Computed values

Tl3TaS4 [I-43m], Nb substituting for Ta, 1 in 4 / GW (G0W0 from r²SCAN) / theoretical largest gap near EF: 3.452 eV / theoretical HOMO-LUMO energy gap ΔEHL: 3.452 eV; vs measured: undoped Tl3TaS4 (I-43m): band gap = 2.6 eV
SnMgSb2 [I-42d], calcium dopant on a magnesium site, 1 out of 10 / HSE06 / theoretical largest gap near EF: 1.050 eV / theoretical HOMO-LUMO energy gap ΔEHL: 1.050 eV
sillimanite (Al2SiO5) [Pnma] / HSE06 / theoretical largest gap near EF: 7.073 eV / theoretical HOMO-LUMO energy gap ΔEHL: 7.073 eV; vs measured: band gap = 9.1 eV (single crystal, XPS valence edge plus core-level electron energy loss onset)
Mg2SrN2 [P4mm] / PBE0@PBE / theoretical largest gap near EF: 2.818 eV / theoretical HOMO-LUMO energy gap ΔEHL: 2.818 eV